Calculated properties

Q: What does optB88-vdW give for LuAsO3 [R3m, rhombohedral] (remark: doubtful)?
A: The hole effective mass (harmonic mean over directions) is 2.667 m_0.

Task: estimate the DFT-PBEsol result for LiNiGa6 [P4/mmm, tetragonal].
Answer: enthalpy of formation -0.2 eV/atom

Task: estimate the DFT-PBEsol result for TiZrBi [P4/nmm, tetragonal] (at the lattice parameters of ScZrBi).
Answer: average DOS within approximately ±0.2 eV of the Fermi level 1.446 states/eV per atom, elastic stiffness coefficient c11 16.97 GPa, elastic stiffness coefficient c12 52.85 GPa, elastic stiffness coefficient c13 80.10 GPa, elastic stiffness coefficient c33 91.80 GPa and elastic stiffness coefficient c44 -9.31 GPa

Q: What does SevenNet-0 (machine-learned potential) give for Lu2CuN3 [Immm, orthorhombic]?
A: The incompressibility is 184 GPa.

Task: estimate the PBEsol+DMFT result for molybdenum disulphide (MoS2) [P-6m2, hexagonal] (+3% isotropic strain within the (0001) plane).
Answer: maximum long-time d-shell magnetic moment in the paramagnetic phase 0.073 μB and instantaneous d-shell moment (maximum over sites) 1.731 μB

Q: What does DFT-r2SCAN give for Au5Ag4Bi [P3m1, trigonal]?
A: The enthalpy of formation is 0.1 eV/atom.

Q: What does MACE-MPA-0 (machine-learned potential) give for MgTaRuCu [F-43m, cubic]?
A: The G_Hill is 42.88 GPa, the aggregate Young's modulus Y (VRH) is 118.2 GPa, the elastic stiffness coefficient c11 is 187.6 GPa, the elastic stiffness coefficient c12 is 148.3 GPa, the elastic stiffness coefficient c44 is 71.82 GPa and the Voigt-Reuss-Hill Poisson ratio ν_VRH is 0.378.

Task: estimate the DSH result for Cu2AlBS4 [C2, monoclinic].
Answer: calculated band gap 3.5 eV

Task: estimate the rev-vdW-DF2 result for Ta4MoSSe9 [R3m, rhombohedral].
Answer: average DOS within approximately ±0.4 eV of the Fermi level 0.533 states/eV per atom

Task: estimate the rVV10 result for C4H12F4O2Se2Sn2 [P-1, triclinic] (at a pressure of 2 GPa).
Answer: calculated band gap 3.5 eV

Q: What does BEEF-vdW give for La3BiSe2 [P-3m1, trigonal] (+1% isotropic strain within the (0001) plane)?
A: The average DOS within approximately ±0.2 eV of the Fermi level is 0.635 states/eV per atom, the E_strain is 1.338 meV atom⁻¹ and the ⟨σ∥⟩ (tension positive) is 0.721 GPa.

Task: estimate the HSE06+D3 result for MoCl6 [P-31m, trigonal] (at a pressure of 0.5 GPa).
Answer: average electron effective mass 1.13 m_0

Q: What does PET-MAD-S 1.6 (machine-learned potential) give for Ag2CuAsSe4 [Ama2, orthorhombic]?
A: The incompressibility is 39 GPa.

Task: estimate the DFT-r2SCAN result for LaNiNb2O7Br [P4/mmm, tetragonal].
Answer: density 5.463 g/cm³, average nearest-neighbor distance ⟨dNN⟩ 2.043 Å, lattice parameter a 3.864 Å, length of lattice vector c 11.71 Å and ⟨dNN⟩ (Ni site, 2-fold coordination) 1.805 Å

Q: What does PBEsol+DMFT give for Ti2Nb2CrN5 [R-3m, rhombohedral] (R-3m ordered phase, 43% dissimilar pairs)?
A: The maximum long-time d-shell magnetic moment in the paramagnetic phase is 2.255 μB and the instantaneous d-shell moment (maximum over sites) is 2.654 μB.

Q: What does PET-MAD-S 1.6 (machine-learned potential) give for Hf2RuPdP2 [I-42d, tetragonal]?
A: The incompressibility is 175 GPa.

Task: estimate the DFT-PBEsol result for Y3TaO7 [Cmcm] (-3% biaxial strain in the (010) plane) (remark: doubtful).
Answer: average electron effective mass 1.17 m_0

Task: estimate the DFT-r2SCAN result for Au6Si2O7 [P2/c].
Answer: average volume per atom 14 A^3/atom

Q: What does vdW-DF2 give for Nb2MoWPt2Al10 [Fmm2, orthorhombic] (at a pressure of 5 GPa)?
A: The average DOS within approximately ±0.4 eV of the Fermi level is 0.469 states/eV per atom.

In the lab, VPd3 (I4/mmm) shows a shear modulus of 75.5 GPa (ultrasonic sound velocities at 10 MHz).
Q: What does MACE-MPA-0 (machine-learned potential) give for VPd3 [Pm-3m, cubic]?
A: The G_Hill is 93.00 GPa, the aggregate Young's modulus Y (VRH) is 237.5 GPa, the elastic stiffness coefficient c11 is 261.8 GPa, the elastic stiffness coefficient c12 is 135.0 GPa, the elastic stiffness coefficient c44 is 120.3 GPa and the Voigt-Reuss-Hill Poisson ratio ν_VRH is 0.277.

Task: estimate the DFT-PBEsol result for InGaNSb [P3m1, trigonal].
Answer: density 6.237 g/cm³, average nearest-neighbor distance ⟨dNN⟩ 2.183 Å, lattice parameter a 3.868 Å, length of lattice vector c 6.582 Å and ⟨dNN⟩ (N site, 4-fold coordination) 2.203 Å

Q: What does PET-MAD-S 1.6 (machine-learned potential) give for CsPo [P63/mmc, hexagonal] (remark: without LO-TO splitting)?
A: The ω_max(Γ) is 66 cm^-1.

Q: What does DFT (LDA) give for PtCuAl [Imma, orthorhombic]?
A: The average DOS within approximately ±0.2 eV of the Fermi level is 0.375 states/eV per atom.

Task: estimate the DFT-PBEsol result for Rb3Cs3Cd6AsP5 [P31m, trigonal].
Answer: enthalpy of formation -0.3 eV/atom